Computed values

Experiment gives ZnV2O6 (C2/m) a bulk modulus of 129 GPa (monoclinic ambient phase, 300 K, high-pressure synchrotron powder XRD). According to r2SCAN, brannerite-type ZnV2O6 has a slope of ω(P) for the highest-energy phonon of -12.0 cm-1/GPa, a Grüneisen parameter γ_i of the highest-wavenumber mode of -0.39 and a K of 31 GPa.
According to HSE06 + spin-orbit coupling, holes in calcium gallium phosphide (Ca3Ga2P4) in C2/c has a Seebeck coefficient at 900 K and a carrier concentration of 1e+18 cm⁻³ of 528 μV K⁻¹, a Seebeck coefficient at 900 K and a carrier concentration of 1e+19 cm⁻³ of 333 μV K⁻¹ and a Seebeck coefficient at 900 K and a carrier concentration of 1e+20 cm⁻³ of 160 μV K⁻¹.
At the r2SCAN level, indium aluminum oxide (InAlO2) in R-3m (at a temperature of 600 K) (remark: These force constants put the top of the spectrum at 704 cm⁻¹, where frozen waves give 798, so the fit is doubtful; metallic, and in good metals electrons carry most of the heat; the lattice part leaves out scattering by electrons, so may be too high) shows a lattice thermal conductivity along the a axis of 18 W/mK, a lattice thermal conductivity along the b axis of 18 W/mK and a lattice part of the thermal conductivity along c of 9.8 W/mK.
At the r2SCAN + spin-orbit coupling level, electrons in elpasolite-type (NH4)2NaAlF6 shows a peak thermoelectric power factor per relaxation time at 300 K of 3.1 ×10¹⁰ W/(m K² s), a peak thermoelectric power factor per relaxation time at 600 K of 8.5 ×10¹⁰ W/(m K² s) and a peak thermoelectric power factor per relaxation time at 900 K of 16 ×10¹⁰ W/(m K² s).